DFT results

- Y5Ge4 (space group Cmce): r2SCAN formation energy -0.99 eV/atom
- tetragonal BiOBr (space group P4/nmm), (001) surface: LDA surface energy 0.10 J/m2
- chalcopyrite ZnGeP2: r2SCAN density 4.17 g/cm³, energy above competing phases -40 meV/atom, cohesive energy 3.32 eV/atom; vs measured: density = 4.12 g/cm³ (single crystal)
- tetragonal Sc7GaN7 (space group P4/mmm): r2SCAN formation energy -1.94 eV/atom
- tetragonal Cu11MnAs4S13 (space group I-4), (101)-oriented surface: RPBE adsorption energy of O by RPBE 1.52 eV
- cubic C (space group Fd-3m): a search for surface states (r2SCAN) (remark: may differ on a face or cut of like energy) theoretical reach of empty surface states into the gap 2.22 eV, theoretical reach of filled surface states into the gap 0.19 eV, theoretical part of the gap that surface states fill 2.41 eV
- cubic WMn2Zn (space group Fm-3m): PBEsol largest atomic moment 1.11 μB, magnetisation 0.45 T, size of the spin polarisation at Fermi level 87 %, lead of parallel spins over the best other order 44 meV per magnetic atom
- orthorhombic ScVO4 (space group Cmcm): r2SCAN theoretical least direct gap 3.45 eV; vs measured: ScVO4 (I41/amd): optical gap = 3.49 eV (77 K, lowest band of the luminescence excitation spectrum)
- CsIn2Al2Sb3Te2 (space group P-4m2): HSE06 theoretical band gap 1.19 eV
- LiBeSnPN4 (space group Pc): HSE06 theoretical least direct gap 3.67 eV
- orthorhombic Nb6AuBi (space group Cmcm): r2SCAN formation energy -0.02 eV/atom
- gamma-In2Se3: r2SCAN+rVV10 volume 28.9 Å³/atom; vs measured: volume = 28.22 Å³/atom (diffraction)